DFT results

With SCAN, we obtain for AgAu [R-3m] (optimized from the CuPt prototype) a DOS within ~0.2 eV of EF of 0.271 states/eV per atom and an average vF of 13.80 10⁵ m/s.

Calculations on Hf2SiN4 [Pm] with B3LYP yield a calculated lowest direct band-gap energy E_dir of 3.930 eV.

With revTPSS, we obtain for 1T-MoTe2 [P-3m1] (at 1 GPa) a DOS within ~0.2 eV of EF of 0.372 states/eV per atom and an average vF of 3.463 10⁵ m/s.

Calculations on Co2HfSi2 [I4/mmm] with DFT (LDA) (remark: doubtful: it includes the strain energy of another functional's geometry) yield a ΔHf of -0.8 eV/atom.

With mBJ, we obtain for Si2GeO6 [C222] (biaxial ε∥ = -1%, (010) plane) (remark: doubtful) a mh* (harmonic average over directions) of 3.711 m0.

Calculations on MoKS2 [P-1] (-1% [100] uniaxial strain) with DFT-PBE yield an E_strain of 0.810 meV/atom and a uniaxial stress (+ tensile, − compressive) of -1.305 GPa.

Calculations on SiGe [P3m1] with SevenNet-l3i5 (machine-learned potential) yield a cell volume per atom of 22 Å^3/atom.

As measured, CdRbCl3 (Pnma) has a formation enthalpy of -856.3 kJ/mol, or -1.775 eV per atom (by solution calorimetry). With PET-OMAD-S+D3(BJ) (machine-learned potential), we obtain for CdRbCl3 [P63mc] a ΔHf of -1.6 eV/atom.

With DFT-r2SCAN, we obtain for Sn2Ge3Si3 [Cm] (+2.4% [100] uniaxial strain) (remark: doubtful: so small a gap may close between the k-points) a calculated energy band gap of 0.0 eV.

Calculations on cubic perovskite CsCdF3 [Pm-3m] (-1% biaxial strain in the (001) plane) with DFT-PBEsol yield a cell volume per atom of 17 Å^3/atom.

With DFT-PBEsol, we obtain for Al2PAs [R3m] (+4.5% biaxial strain in the (0001) plane, other dimensions held) a wavenumber of the lowest-lying optical phonon at the Brillouin zone centre (negative if imaginary) of 92.65 1/cm and a mean electronic dielectric constant ε∞ of 9.379.

With DFT-PBE, we obtain for Ni5Pd3 [I4/mmm] (+1% biaxial strain in the (001) plane, other dimensions held) a magnetic moment of 0.6 μB per atom.